DFT results

TiO2 in Pnma | HSE06 | calculated smallest direct gap: 4.746 eV [experiment: TiO2 (anatase, I41/amd): smallest direct gap 3.5 eV]
MgZnO2 in R-3m, (11-20) surface, 9.0 Å film | PBE0@PBE | calculated smallest direct gap: 3.624 eV [experiment: MgZnO2 (alloy, P63mc): band gap 4.5 eV (film)]